DFT results

[GGA-PBEsol] PbS4Zn3 (space group Pm-3m): bulk modulus B = 79 GPa
[HSE] C3HfSi2 (space group Imm2): bulk modulus B = 198 GPa
[GGA-PBEsol] AlGaPtSc (space group Cmc21): bulk modulus B = 127 GPa
[MACE-MPA-0+D3(BJ) (machine-learned potential)] KO3Zr (space group C2/m): bulk modulus B = 98 GPa
[GGA-PBEsol] Ba3CaTe4 (space group P2/c): bulk modulus B = 34 GPa
[GGA-PBEsol] AsBaIn (space group Pnma): bulk modulus B = 38 GPa
[DFT-LDA] cubic F3Sc: bulk modulus B = 111 GPa [experimental value: bulk modulus 60 GPa (powder, high-pressure diffraction in silicone oil)]
[EAM (force field)] CuFePd8Pt (space group Cm): bulk modulus B = 186 GPa
[PET-OMAD-S (machine-learned potential)] Zr3RuLiZn (space group I4/mmm): bulk modulus B = 106 GPa
[GGA-PBEsol] Al4Ge2La2Ni (space group I4/mmm): bulk modulus B = 84 GPa
[SevenNet-l3i5 (machine-learned potential)] Ge3NbTa4 (space group I4/mcm): bulk modulus B = 193 GPa
[PET-OMat-S (machine-learned potential)] Hf2Ti7Zn10Zr (space group I4mm): bulk modulus B = 111 GPa